Simulation summary

formula  symmetry  case  experimental value  functional  result
La-Cd-Bi compound La2CdBi4  I-4m2  spin polarization neglected  -  DFT (r2SCAN)  volume 33 Å³/atom
LiSiBO4  C2221  -  -  DD-r2SCANH  offset of the lowest direct gap above the band gap computed with DD-r²SCANH 0.11 eV
Fe2V2O7 (iron vanadium oxide)  P-1  -  -  DFT (r2SCAN)  magnetic moment per atom 0.0 Bohr magnetons per atom
C (carbon)  R-3m  -  C (Fd-3m): volume 5.67 Å³/atom (323 K, diffraction)  r2SCAN+rVV10  volume 9 Å³/atom
Sm2(OH)3F3  Pm  -  -  vdW-DF-cx  ρ 5.71 g/cm^3; decomposition energy ΔEd (compound minus competing phases) -3 meV atom⁻¹
NiRh  P4/mmm  -  -  DFT (PBEsol)  volume 12 Å³/atom
β-CsCoO2  -  -  -  r2SCAN+U  maximal altermagnetic spin-splitting energy 0.15 eV; mean altermagnetic spin-splitting energy ⟨ΔE⟩ 0.014 eV; energy by which the lowest altermagnetic ordering is favored over its best non-AM competitor 0.1 meV per magnetic atom
NbC (niobium carbide)  P63/mmc  -  NbC (Fm-3m): density 7.78 g/cm³ (theoretical density); NbC (NaCl type, Fm-3m): cohesive energy 8.16 eV per atom  DFT (r2SCAN)  ρ 7.57 g/cm^3; atomization energy per atom 7.58 eV atom⁻¹; DOS(EF) 0.23 per eV per atom
Tl2Mn3Se4 (thallium manganese selenide)  P42/mcm  -  -  hybrid DFT (HSE06)  electronic band gap at the HSE06 level 2.44 eV
MnPdSn  F-43m  -  -  DFT (r2SCAN)  maximum magnetic moment on an individual atom 4.14 Bohr magnetons; spontaneous magnetization 0.79 T; Fermi-level spin polarization magnitude 28 %; energy of the lowest non-ferromagnetic order relative to the ferromagnetic state 57.3 meV per magnetic atom
Fe3Co4Al  P4/mmm  -  -  DFT (r2SCAN)  formation enthalpy -0.3 eV atom⁻¹
La2FeOsN5 (lanthanum iron osmium nitride)  P4/mmm  -  -  DFT (r2SCAN)  formation enthalpy -0.7 eV atom⁻¹
Mo2CrSi6  Fmmm  -  -  DFT (r2SCAN)  formation enthalpy -0.4 eV atom⁻¹
V-Os-Be compound V2OsBe3  P63/mmc  -  -  DFT (r2SCAN)  formation enthalpy -0.2 eV atom⁻¹
LiCuSbO4  C2/c  -  -  r2SCAN+D4  maximum magnetic moment on an individual atom 0.65 Bohr magnetons; spontaneous magnetization 0.00 T; energy of the lowest non-ferromagnetic order relative to the ferromagnetic state -10 meV per magnetic atom
layered LiCoO2  R-3m  -  bulk modulus 149 GPa  r2SCAN+rVV10  bulk modulus K 169 GPa